r²SCAN predicts that a neutral vanadium-on-Nb antisite defect in VNbO4 in I41md (supercell size: 36 atoms) has a N(E) within ~0.4 eV of EF of 0.313 states/eV per atom, a spin polarisation of the electronic states near the Fermi level of 99.96 %, a cell spin magnetic moment of 12 μ_B and a highest spin moment of any atom of 1.431 μ_B.
PBEsol predicts that a neutral O vacancy (4-fold site) in NbZrO4 in P-4m2 (under -2.4% of biaxial strain in the (001) plane, 24-atom cell, from the pure elements) has a formation enthalpy of 4.22 eV.
r²SCAN gives the (100) surface of TiNiSi2 in Pmn21 (3.8 Å film) a N(E) within ~0.2 eV of EF of 0.547 states/eV per atom.
PBE+D3(BJ) gives a sheet of NiBr2 in R-3m (4 layers) a valence band maximum below the vacuum level of 5.90 eV.
r²SCAN gives the (11-20) surface of SrZn2Sb2 in P-3m1 (6.7 Å film) a calculated E_gap of 0.67 eV. When bulk SrZn2Sb2 (P-3m1) is measured, the band gap is 0.27 eV (polycrystal, thermal gap from the Seebeck maximum).
r²SCAN gives a (11-20) film of BaSrO2 (about 8 Å thick ({110} on the underlying cubic axes)) an E_vac − E_CBM of 0.86 eV.
PW91 predicts that the (010) surface of Ta3CN2 in Amm2 (9.2 Å film) has a N(E) within ~0.2 eV of EF of 0.493 states/eV per atom.
PBEsol gives a neutral C vacancy (site 1 of 5) in HfTa2Nb2C5 in Cm (30-atom cell) a N(E) within ~0.4 eV of EF of 0.328 states/eV per atom.
PBEsol gives the fluorite-type CoSi2(111) surface in Fm-3m (film thickness 9.2 Å) a surface energy γ of 1.77 J/m2.
rev-vdW-DF2 predicts that a sheet of ZnSnS2 in R3m (1 layer) (remark: doubtful) has a valence band maximum below the vacuum level of 6.20 eV.
r²SCAN predicts that the Ga3NAs2(100) surface in Imm2 (film thickness 3.8 Å) has an E_vac − E_CBM of 3.50 eV.
PBE gives the (010) surface of Hf3CN2 in Immm (4.6 Å film) a vacuum work function of 2.63 eV.
PET-OMat-S (machine-learned potential) gives 3C-SiC in F-43m a mixing energy relative to C and Si in the Fd-3m structure of -267.2 meV per atom.
PBE+D3(BJ) gives a freestanding sheet of ordered W0.5Mo0.5Se1.5Te0.5 in Pmn21 (N = 2 layers) a ⟨dNN⟩ of 2.561 Å, a thickness excluding van der Waals radii of 10.12 Å and an avg. interlayer spacing of 6.549 Å.
SevenNet-0 (machine-learned potential) predicts that ordered Hf0.5Ti0.5O2 in I41/a has a ΔEf of -3.31 eV atom⁻¹. Experiment gives HfTiO4 (orthorhombic alpha-PbO2 type, disordered, Pbcn) a formation enthalpy of -2034 kJ/mol (powder, 298 K, oxide-melt solution calorimetry with tabulated oxide enthalpies).
PBE predicts that K3Zn2HgSb3 in R32 has a cell volume per atom of 34.2 Å3/atom.
PBEsol gives F substituting for O in SiGeN2O in P21 (doped with 16.7% fluorine) a lattice parameter a of 5.500 Å, a lattice constant b of 4.986 Å, a unit cell dimension c of 5.460 Å, an average distance from the impurity site to the 2 nearest atoms of 2.042 Å and a relative change in volume per atom of 2.577 %.
optB88-vdW predicts that a freestanding sheet of ZnAlGaP2I2 has an average in-plane Young's modulus Y2D of 19.88 N/m and an enthalpy of mixing from the two-dimensional end members ZnAl2P2I2 and ZnGa2P2I2 of the same structure type of -5.103 meV per atom.
LDA predicts that ordered Na0.5Li0.5Ta0.5Nb0.5S3 in R3 has an average electron effective mass of 0.54 m₀.
PBE predicts that the ordered In2S2.5Se0.5(100) surface in C2 (film thickness 14.6 Å) has an E_vac − E_CBM of 5.44 eV.
PBE gives a (111) slab of Sc3In (~8 Å thick) a vacuum work function of 3.25 eV.
SevenNet-0 (machine-learned potential) predicts that Sn3SeTe2 in P-3m1 has a cell volume per atom of 31.1 Å3/atom.
r²SCAN predicts that ordered GeS0.5Se0.5 in Pm has a calculated width of the largest electronic gap close to EF of 1.182 eV and a calculated occupied-unoccupied gap of 1.182 eV. In the lab, GeS0.5Se0.5 (alloy, Pnma) shows a band gap of 1.38 eV (polarised absorption and photoreflectance).
revTPSS predicts that the In2AlN3(010) surface in Imm2 (film thickness 20.3 Å) (remark: doubtful: it includes the strain energy of another functional's geometry) has a surface energy γ of 1.61 J/m2.
PBEsol+D3(BJ) gives a freestanding sheet of γ-GaSe in R3m (N = 3 layers) (remark: doubtful) a valence band maximum below the vacuum level of 5.14 eV. Experiment gives GaSe (P-6m2) an ionisation energy of 5.4 eV (ultraviolet photoemission in ultrahigh vacuum).
LDA predicts that a freestanding sheet of ZrSnSSe3 in Cm (N = 2 layers) has a N(E) within ~0.2 eV of EF of 0.216 states/eV per atom.
MACE-MPA-0 (machine-learned potential) predicts that the α-quartz GeO2(0001) surface (film thickness 9.6 Å) has a surface energy γ of 0.49 J/m2.
LDA gives Hf2ZrS4TeSe in Cm a cell volume per atom of 23.2 Å3/atom.
HSE06 gives a freestanding sheet of Bi2Sb4Te6Se3 (remark: doubtful: it includes the strain energy of another functional's geometry) an enthalpy of mixing from the two-dimensional end members Bi2Sb4Te9 and Bi2Sb4Se9 of the same structure type of 12.30 meV per atom.
PBE predicts that the SnS2(001) surface in Fd-3m (film thickness 13.2 Å) has a valence band maximum below the vacuum level of 5.99 eV. Experimentally, SnS2 (2H polytype, hexagonal layered, P-3m1) has an ionisation energy of 6.44 eV (single crystal, (001) face, 300 K, XPS valence band and secondary electron cut-off).
vdW-DF-C09 gives the IrSi2(111) surface in Fm-3m (film thickness 9.8 Å) (remark: doubtful: it includes the strain energy of another functional's geometry) a surface energy γ of 1.49 J/m2.
PBE gives MoW2N3 in R32 a ΔEf of -0.16 eV atom⁻¹.